Simulation summary

| formula | space group | system | functional | remark | result | measured |
|---|---|---|---|---|---|---|
| hexagonal TiMo2CN2 | P-6m2 | - | r2SCAN meta-GGA | - | formation enthalpy -0.9 eV/atom | - |
| tetragonal Zn2SeTe | P-4m2 | +2% uniaxial strain along [001] | PBE0 | - | theoretical smallest direct gap 2.345 eV | unstrained ZnSe0.5Te0.5 (alloy, F-43m): band gap 2.12 eV |
| Mo3Ag | Pm-3m | - | WC | - | volume 16 Å³/atom | - |
| CoGe | Pm-3m | - | DFT (PBEsol) | - | polycrystalline longitudinal sound velocity 4.902 km s⁻¹; transverse acoustic velocity vT in polycrystalline form 1.934 km s⁻¹; Debye temperature derived from elastic moduli 285.2 K | CoGe (P213): Debye temperature 403 K (calorimetric, T^3 term of the low-temperature heat capacity) |
| tetragonal BGaAs2 | P-4m2 | - | DFT (PBEsol) | - | Debye temperature derived from elastic moduli 446.0 K | - |
| α-beryllium oxide | - | -0.5% biaxial strain in the (0001) plane | Tersoff (force field) | - | volume 7 Å³/atom | unstrained BeO (P63mc): volume 6.90 Å³/atom (diffraction) |
| rocksalt titanium carbide | Fm-3m | - | DFT (PBEsol) | - | DOS within ~0.2 eV of EF 0.150 states/eV per atom; average Fermi velocity 5.629 10⁵ m/s; Drude ħω_p (rms average over x, y and z) 3.581 eV; ρ × λ (directional average) 23.65 10⁻¹⁶ Ω m² | - |
| trigonal NbTa2C3 | P-3m1 | - | PET-OMat-S (machine-learned potential) | - | lowest optical phonon frequency at Γ (imaginary shown as negative) 86.31 cm-1 | - |
| tetragonal lead titanate | - | -1.6% biaxial strain in the (001) plane | DFT (PBEsol) | - | lowest optical phonon frequency at Γ (imaginary shown as negative) 99.28 cm-1; directionally averaged lattice thermal conductivity κL at 300 K 5.504 W m⁻¹ K⁻¹; phonon thermal conductivity κph in the plane normal to c at 300 K 6.490 W m⁻¹ K⁻¹; κL along the c axis at 300 K 3.533 W m⁻¹ K⁻¹; lattice thermal conductivity (κxx + κyy + κzz)/3 at 300 K with one isotope per element 5.517 W m⁻¹ K⁻¹ | unstrained PbTiO3 (P4mm): thermal conductivity 5.03 W/(m K) (300 K), thermal conductivity 2 W/(m K) (single crystal) |
| rhombohedral HfTiC | R3m | - | PET-OMat-S (machine-learned potential) | - | K0 135 GPa | - |
| trigonal Hf2ZrC2N | P-3m1 | - | PET-OMAD-S (machine-learned potential) | - | volume 12 Å³/atom | - |
| trigonal GaAlAs2 | P3m1 | +1.2% uniaxial strain along [0001] | revTPSS | - | elastic strain energy 1.385 meV per atom; axial stress under uniaxial loading (tensile positive) 1.644 GPa | - |
| orthorhombic InAlPAs | Pmm2 | -0.5% biaxial strain in the (001) plane | DFT (PBEsol) | - | distance from aluminum to the furthest atom in its first coordination sphere 2.455 angstrom; out-of-plane strain normal to (001) 0.545 % | - |
| ScAlN2 | C2/m | - | DFT (PBEsol) | - | theoretical bandgap 1.4 eV | - |
| orthorhombic Si2GeSn | Pmm2 | - | rev-vdW-DF2 | without LO-TO splitting | maximum zone-center phonon frequency (no LO-TO splitting) 431 cm-1 | - |
| rocksalt hafnium nitride | Fm-3m | +1.6% uniaxial strain along [110] | PET-OMat-S (machine-learned potential) | without LO-TO splitting | maximum zone-center phonon frequency (no LO-TO splitting) 480 cm-1 | - |
| rhombohedral MgZnTe2 | R3m | - | DFT (PBEsol) | - | directionally averaged hole effective mass (harmonic mean) 0.256 m₀; modulus of rigidity (Hill average) 16.13 GPa; Hill-averaged Young's modulus 42.91 GPa; single-crystal elastic constant C11 67.02 GPa; single-crystal elastic constant C12 30.04 GPa | - |
| rocksalt magnesium selenide | - | - | DFT (PBE) | - | volume 21 Å³/atom | - |
| WC-type molybdenum phosphide | - | - | r2SCAN meta-GGA | - | volume 14 Å³/atom | volume 14.35 Å³/atom (diffraction) |
| tetragonal indium | I4/mmm | +1.2% uniaxial strain along [100] | DFT (PBEsol) | - | theoretical density 7.450 g/cm^3 | unstrained In (I4/mmm): density 7.28 g/cm³ (298 K, from structural data) |
| cubic beryllium telluride | F-43m | at 6 GPa | GW (G₀W₀@LDA) | - | theoretical bandgap 2.5 eV | BeTe (zinc blende, F-43m) at ambient pressure: band gap 2.8 eV (300 K, indirect, optical reflection) |
| antifluorite rubidium sulfide | Fm-3m | - | GW (G₀W₀@PBE) | - | theoretical smallest direct gap 4.088 eV | - |
| trigonal HfTiCN | P3m1 | - | SevenNet-l3i5 (machine-learned potential) | without LO-TO splitting | maximum zone-center phonon frequency (no LO-TO splitting) 787 cm-1 | - |
| D022 titanium trialuminide | I4/mmm | at 6 GPa | rVV10 | - | volume 15 Å³/atom | - |